formula; space group; case; theory; remark; result; measured
La8P3NTe4; #166; neutral tellurium monovacancy (V(Te)) (site 2 of 2), 32-atom host supercell; r2SCAN meta-GGA; -; "avg. 1NN radial relaxation around the defect (+ outward, − inward) -0.040 Å; largest host-atom relaxation distance 0.076 Å"; -
Ti2VC(11-20) surface; #194; 5.9 Å thin film; r2SCAN meta-GGA; -; computed electronic band gap 0.00 eV; -
HfSnS3Se; P-1; Cl substituting for S (site 1 of 3), 1 in 12; BEEF-vdW; doubtful: it includes the strain energy of another functional's geometry; ΔE_sub -0.27 eV; -
fergusonite LuTaO4; #15; hafnium-on-lutetium substitution (Hf(Lu)), sublattice concentration 1/4; r²SCAN+D3(BJ); doubtful: differences from other cells or methods may come from unequal k-meshes, smearings or other settings; maximum local spin moment 0.367 Bohr magnetons; -
NaMg2InSe4; I-42m; -; HISS; -; "computed largest energy gap near the Fermi level 3.401 eV; computed energy gap between occupied and unoccupied states 3.401 eV"; -
ScTi3(001) surface; #59; 15.7 Å thin film; DFT (PBEsol); -; computed electronic band gap 0.00 eV; -
ZnCdGePbAs4; #5; -; DFT-LDA; doubtful: it includes the strain energy of another functional's geometry; mixing enthalpy with respect to I-42m Zn2GePbAs4 and I-42m Cd2GePbAs4 -0.018 meV/atom; -
AsP; -; Ge substituting for As in a sheet, 12.5% Ge; DFT (PBEsol); -; E_vac − E_CBM 4.96 eV; -
VCo3; #221; -; MACE-MPA-0 (machine-learned potential); -; mean atomic volume 11.0 A^3/atom; VCo3 (P6/mmm): volume 11.21 Å³/atom (diffraction)
Al3PAsSb(110) surface; #20; 11.0 Å thin film; HSEsol; -; computed direct gap E_g,dir 1.055 eV; -
Ca6ZrSe8; #225; neutral zirconium antisite on the calcium site (Zr(Ca)), 30-atom host supercell; r²SCAN+D3(BJ); doubtful: the moment doesn't fit the electron count, so bands are partly filled on this k-mesh; "M_tot per cell 1.579 Bohr magnetons; maximum local spin moment 0.732 Bohr magnetons"; -
Hf2TiSnS8; #156; neutral titanium antisite on the hafnium site (Ti(Hf)) (site 1 of 2), 36-atom host supercell, chemical potentials taken from the elemental phases; rVV10; -; defect formation energy 0.88 eV; -
Y3CuAl5; -; thin (10-10)-oriented layer, film thickness ~12 Å, plane indexed on the ordered lattice, Tb replacing the outermost Y atoms; DFT (PBEsol); -; work function Φ 3.20 eV; -
SmTlSe2; #166; -; PBEsol+U; -; "N(E) within ~0.4 eV of E_F 0.792 states/eV per atom; spin polarization near the Fermi level 30.12 %; maximum local spin moment 5.744 Bohr magnetons"; -
IrCo2Pt(11-20) surface; #166; 7.9 Å thin film; r2SCAN meta-GGA; -; work function Φ 4.66 eV; -
TlPdF3; Pm-3m; neutral F vacancy, 40-atom cell; r2SCAN meta-GGA; -; "avg. 1NN radial relaxation around the defect (+ outward, − inward) -0.262 Å; largest host-atom relaxation distance 0.262 Å"; -
Zn2SSe; Pm; neutral S vacancy (site 2 of 3), 24-atom cell; MS0; -; "computed largest energy gap near the Fermi level 1.641 eV; computed energy gap between occupied and unoccupied states 1.641 eV"; -
La6NSe3S2(010) surface; #12; 12.3 Å thin film; r2SCAN meta-GGA; -; specific surface energy 0.93 J/m²; -
NiZnAs(001) surface; #129; 5.5 Å thin film; DFT-LDA; -; N(E) within ~0.2 eV of E_F 0.756 states/eV per atom; -
Sr2YSbO6(11-20) surface; #148; 11.7 Å thin film; HISS; -; ionisation energy 7.19 eV; -
Ru2PtNiAl4(110) surface; #99; 8.5 Å thin film; DFT (PBEsol); -; work function Φ 4.88 eV; -
Ca2Rh3AlSi4; #115; neutral calcium self-interstitial (Ca(i)), 30-atom host supercell; DFT-LDA; -; N(E) within ~0.4 eV of E_F 0.442 states/eV per atom; -
Pd2B; Pnnm; -; vdW-DF2; -; N(E) within ~0.4 eV of E_F 0.304 states/eV per atom; -
L12 Pd3Sn(311) surface; -; 3.6 Å thin film; DFT (PBEsol); -; work function Φ 4.82 eV; -